Simulation summary

With PBE, we obtain for rock-salt ZrN a volume per atom of 12.2 Å^3/atom. Experimentally, it has a volume of 11.99 Å³/atom (diffraction).
Calculations on KCaCl3 [Pm-3m] with SevenNet-l3i5 (machine-learned potential) yield a volume per atom of 31.6 Å^3/atom.
With PBE, we obtain for ordered Hf₀.₂₅Zr₀.₇₅O₂ [Amm2] (-3% uniaxial strain along [001]) a volume per atom of 11.2 Å^3/atom.
Calculations on Ga4 S2 Se1 Te1 [Ama2] with MACE-MPA-0 (machine-learned potential) yield a volume per atom of 24.6 Å^3/atom.
With PET-OMat-S (machine-learned potential), we obtain for Co3 Mo1 Ni3 Ta1 [Pm] (-1.5% biaxial strain in the (001) plane) a volume per atom of 11.6 Å^3/atom.
Calculations on TaTiWMo [Pmmn] (-1.5% uniaxial strain along [100]) with EAM (force field) yield a volume per atom of 16.7 Å^3/atom.
With PET-MAD-S 1.6 (machine-learned potential), we obtain for ordered Sn₂.₂₅Si₀.₇₅O₄ [C222] a volume per atom of 14.4 Å^3/atom.
Calculations on β-Si₃N₄ with MACE-MPA-0 (machine-learned potential) yield a volume per atom of 10.6 Å^3/atom. Measurements on it find a volume of 10.39 Å³/atom (200 K, diffraction).
Calculations on Al3 Cu1 Er2 [R3̄m] (+0.8% uniaxial strain along [0001]) with LDA yield a volume per atom of 18.0 Å^3/atom.
Calculations on rock-salt CsCl [Fm3̄m] (+1% uniaxial strain along [110]) with revPBE+D3 yield a volume per atom of 46.0 Å^3/atom. As measured, unstrained CsCl (Fm-3m) has a volume of 43.24 Å³/atom (diffraction).
With MACE-MPA-0+D3(BJ) (machine-learned potential), we obtain for Cu2 O1 [Pn3̄m] (+1.5% uniaxial strain along [111]) a volume per atom of 12.8 Å^3/atom. Measurements on unstrained Cu2 O1 (Pn-3m) find a volume of 12.96 Å³/atom (diffraction).
Calculations on PtIn2 [Fm-3m] with RPBE yield a volume per atom of 23.1 Å^3/atom. When it is measured, the volume is 21.37 Å³/atom (diffraction).
With PBEsol, we obtain for ordered In₀.₅Al₀.₅N [P3m1] (-1.5% uniaxial strain along [0001]) a volume per atom of 12.8 Å^3/atom.
Calculations on ordered Cd₀.₅Zn₀.₅O [P3m1] (at 10 GPa) with LDA yield a volume per atom of 12.6 Å^3/atom.
With r2SCAN, we obtain for Al1 O3 Sc1 [R3c] (+2% uniaxial strain along [1-100]) a volume per atom of 9.8 Å^3/atom. Experiment gives unstrained Al1 O3 Sc1 (Pnma) a volume of 9.30 Å³/atom (293 K, diffraction).
With PBEsol, we obtain for K1 La1 O6 Ru2 [Amm2] (+3% biaxial strain in the (001) plane) a volume per atom of 12.3 Å^3/atom.
With MEAM (force field), we obtain for LiMg [P-6m2] (-0.75% biaxial strain in the (10-10) plane) a volume per atom of 20.8 Å^3/atom.
Calculations on ordered In₀.₇₅Al₀.₂₅As [Pmm2] with RPBE yield a volume per atom of 29.1 Å^3/atom.
With PBEsol, we obtain for Cd3 S3 Se1 Zn1 [R3m] a volume per atom of 24.1 Å^3/atom.
With RPBE, we obtain for ordered In₀.₅Al₀.₅ [R3̄m] a volume per atom of 22.9 Å^3/atom.
Calculations on Fe5ZnO8 [F-43m] (+1.2% uniaxial strain along [110]) with PET-OMat-S (machine-learned potential) yield a volume per atom of 11.3 Å^3/atom.
With PET-OMat-S (machine-learned potential), we obtain for S1 Se1 Ti1 [Imma] a volume per atom of 21.1 Å^3/atom.
Calculations on Al1 N3 Ti2 [P6₃mc] with PBEsol yield a volume per atom of 11.5 Å^3/atom.
Calculations on 6H-SiC (started as P63mc) with PET-MAD-S 1.6 (machine-learned potential) yield a volume per atom of 10.4 Å^3/atom. In experiments on SiC (P63mc), the volume is 10.36 Å³/atom (6-layer polytype, diffraction).
Calculations on YScInN3 [P3m1] with r2SCAN yield a volume per atom of 12.8 Å^3/atom.
Calculations on Ag2 Nb1 O6 Ta1 [R3̄] with PBEsol yield a volume per atom of 11.9 Å^3/atom.
Calculations on Ga2 Pd1 Pt1 [P4/mmm] with r2SCAN yield a volume per atom of 14.8 Å^3/atom.
With PBE, we obtain for O4 Ti1 V1 [Cmmm] (+3% uniaxial strain along [001]) a volume per atom of 10.5 Å^3/atom.
With PET-MAD-S 1.6 (machine-learned potential), we obtain for Li2BaSrF6 [P4/mmm] a volume per atom of 11.9 Å^3/atom.
Calculations on Ge2 Pd1 Pt5 Si1 [Amm2] (at 6 GPa) with PET-OMAD-S (machine-learned potential) yield a volume per atom of 14.4 Å^3/atom.
With PET-OMat-S (machine-learned potential), we obtain for Dy1 K1 S2 [R3̄m] a volume per atom of 26.2 Å^3/atom. Measurements on Dy1 K1 S2 (R-3m) find a volume of 25.68 Å³/atom (294 K, diffraction).
Calculations on Co1 Ir1 [R3̄m] with SevenNet-l3i5 (machine-learned potential) (remark: not the ground state) yield a volume per atom of 12.7 Å^3/atom.